Computed values

PBEsol+DMFT run on Ti3Sn in No. 223 finished: maximum long-time d-shell magnetic moment in the paramagnetic phase = 0.339 μ_B, largest equal-time local magnetic moment of any d shell = 1.694 μ_B, quasiparticle mass enhancement = 1.338
LDA (VWN) run on Au4Ag2ZnCd in No. 139, [110] axis strained by +3%, remaining dimensions unchanged finished: DOS within ~0.2 eV of E_F = 0.300 states/eV per atom
DFT (PBEsol) run on TaNb2Mn3 in No. 123 finished: V/N = 13.9 A^3/atom
r2SCAN+D4 run on AlSb2O4Br in No. 123 finished: V/N = 14.3 A^3/atom
DFT (PBEsol) run on HfZn3 in No. 221 finished: θ_D from the mean sound velocity = 297.5 K
r2SCAN+D3(BJ) run on Zn2Ga2S5 in No. 164 (remark: without LO-TO splitting) finished: ω_max(Γ) = 453 cm^-1
hybrid DFT (HSE06) run on LuAl2Si2 in P-3m1, -0.8% biaxial strain in the (0001) plane (remark: without LO-TO splitting) finished: ω_max(Γ) = 400 cm^-1
DFT (r2SCAN) run on anatase hafnium dioxide in No. 141, uniaxial [001] strain of +2% (remark: without LO-TO splitting) finished: ω_max(Γ) = 674 cm^-1; vs measured: unstrained HfO2 (P21/c): highest zone-centre phonon 773 cm⁻¹ (Raman scattering)